{"compound": "Mn3Cu4Si", "space_group": "C2, #5", "method": "DFT (r2SCAN)", "maximum atomic magnetic moment μ_max [μ_B]": 3.53, "spontaneous magnetization [T]": 0.00, "magnitude of the spin polarization at the Fermi level [%]": 0.00, "magnetic energy difference ΔE = E_other − E_FM (lowest-energy other order) [meV per magnetic atom]": -94.7}
{"compound": "Mn2MoO5", "space_group": "I4_1/amd, #141", "method": "DFT (r2SCAN)", "shear elastic modulus [GPa]": 32, "tensile modulus [GPa]": 86}
{"compound": "Li5CoO4", "space_group": "P2/c", "method": "DFT (r2SCAN)", "average volume per atom [Å³ per atom]": 7.7}
{"compound": "Co3Ni4H3", "space_group": "R-3m, #166", "method": "DFT (r2SCAN)", "shear elastic modulus [GPa]": 100, "tensile modulus [GPa]": 257}
{"compound": "Sc2S5", "space_group": "C2, #5", "method": "r2SCAN+rVV10", "ΔE_f [eV/atom]": -1.53}
{"compound": "Co2NbSn", "space_group": "I4/mmm, #139", "method": "DFT-PBEsol", "average volume per atom [Å³ per atom]": 14.1, "lab value": "Co2NbSn (Fm-3m): volume = 14.56 Å³/atom (diffraction)"}
{"compound": "LiAt", "space_group": "F-43m", "system": "type: rock salt", "method": "the RPA on a second structure type (on r2SCAN's orbitals)", "RPA relative energy of the rock-salt structure [meV per atom]": 1, "magnitude of the RPA total-energy difference relative to the rocksalt (B1) phase [meV per atom]": 1}
{"compound": "Lu2B4O9", "space_group": "P-1, #2", "method": "hybrid DFT (HSE06)", "computed band gap E_g [eV]": 7.70}